Calculated properties

r²SCAN gives NbMn3Pd12 (space group P4/mmm) (remark: the magnetic order is undecided) a maximum local moment m_max of 4.21 μ_B, a saturation magnetization of 0.69 T, a magnitude of the spin polarisation P at the Fermi energy of 38 % and a ferromagnetic stabilization energy relative to the lowest competing magnetic order of 4 meV per magnetic atom. r²SCAN gives NaCu7Sb8F48 (space group Fm-3m) (remark: the magnetic order is undecided) a maximum local moment m_max of 0.07 μ_B and a saturation magnetization of 0.00 T. r²SCAN gives Sc3Co4P4 (space group Immm) a maximum local moment m_max of 0.54 μ_B, a saturation magnetization of 0.00 T, a magnitude of the spin polarisation P at the Fermi energy of 0.00 % and a ferromagnetic stabilization energy relative to the lowest competing magnetic order of -9 meV per magnetic atom. r²SCAN predicts that Co2VGa (space group Fm-3m) has a maximum local moment m_max of 1.12 μ_B, a saturation magnetization of 0.50 T, a magnitude of the spin polarisation P at the Fermi energy of 100 % and a ferromagnetic stabilization energy relative to the lowest competing magnetic order of 94 meV per magnetic atom. Experimentally, it has a saturation moment per atom of 0.4825 μB (L2_1 cubic full Heusler, 0 K, vibrating sample magnetometry).